Simulation summary

Formula	Space group	System	experiment	Method	Volume [Å³ per atom]
Ca₂SF₂	P3̄m1	-	-	PBEsol	16.9
In₂SMoO₈	Cmmm	-	-	r2SCAN+D3(BJ)	10.9
Mo₂Cu₃Ag₃	Amm2	-	-	PBEsol	14.6
Zn2Hg2SSe3	P3m1	-	-	LDA+SOC	23.7
TiS	P-6m2	-	TiS (R-3m): volume 14.86 Å³/atom (diffraction)	r2SCAN	14.8
Ta₃MoV₂C₆	P4mm	-	-	HSE06	10.2
SiSn	P3m1	-	-	revTPSS	27.1
Al₅N₂Sb₃	Imm2	-	-	PBEsol	19.3
Ge2Nb2O7	C2/m	-	-	MACE-MPA-0 (machine-learned potential)	13.3
Sc₂AgGa₃	Pmm2	at 12 GPa	-	PBEsol	15.8
MnPtCl₆	R3̄	-	-	PBEsol	21.1
Lu₃HfPd₄	Cm	-	-	r2SCAN	20.1